* monoclinic hafnium oxide (HfO2) (space group C2/m, #12): GGA-PBEsol mean atomic volume 14.4 Å³/atom [measured: HfO2 (P21/c): volume 11.53 Å³/atom (diffraction)]
* orthorhombic Nb-Cu-Ni compound NbCuNi6 (space group Cmmm, #65), (001) biaxial strain, ε = -3%: PET-OMAD-S (machine-learned potential) mean atomic volume 10.9 Å³/atom
* rhombohedral titanium zirconium molybdenum carbide (Ti4ZrMo3C4) (space group R3m, #160): r²SCAN mean atomic volume 13.3 Å³/atom
* tetragonal Ge2C (space group I-4m2, #119): HSE mean atomic volume 15.0 Å³/atom
* monoclinic C2F4 (space group P2_1/c, #14): DFT-LDA mean atomic volume 10.3 Å³/atom
* delafossite ScCuO2 (space group R-3m), +1% biaxial strain in the (11-20) plane: rigid-ion Morse (force field) mean atomic volume 12.9 Å³/atom [measured: unstrained ScCuO2 (R-3m): volume 12.75 Å³/atom (diffraction)]
* rhombohedral ordered TiPtGe0.5Si0.5 (space group R3m, #160): PET-OMat-S (machine-learned potential) mean atomic volume 17.5 Å³/atom
* tetragonal NaAgZnSnS4 (space group I-4, #82): PET-OMat-S (machine-learned potential) mean atomic volume 24.4 Å³/atom
* tetragonal GaBP2 (space group P-4m2, #115), ε_[100] = +1.6%, uniaxial: PET-OMat-S (machine-learned potential) mean atomic volume 16.1 Å³/atom
* hexagonal Ca-Ni-Cu compound CaNiCu4 (space group P-6m2, #187): optPBE-vdW mean atomic volume 15.1 Å³/atom
* cubic V-Mn-Al compound VMnAl2 (space group F-43m, #216), ε_[110] = -3%, uniaxial: r²SCAN mean atomic volume 12.6 Å³/atom
* trigonal barium lanthanum zinc silicide (BaLaZn2Si2) (space group P-3m1, #164), (0001) biaxial strain, ε = -1%: r2SCAN+D3(BJ)-ATM+SOC mean atomic volume 23.9 Å³/atom
* L12 Ni3Ge (space group Pm-3m, #221), ε_[111] = +1.6%, uniaxial: r2SCAN+rVV10 mean atomic volume 11.0 Å³/atom
* triclinic Zn6S2TeSe3 (space group P1, #1), ε_[001] = -1.5%, uniaxial: r²SCAN mean atomic volume 22.4 Å³/atom
* Si3GeC6 (space group Cm), -0.75% biaxial strain in the (100) plane: GGA-PBEsol mean atomic volume 9.9 Å³/atom
* hexagonal Mo-Ru compound Mo3Ru5 (space group P-6m2, #187): GGA-PBEsol mean atomic volume 14.1 Å³/atom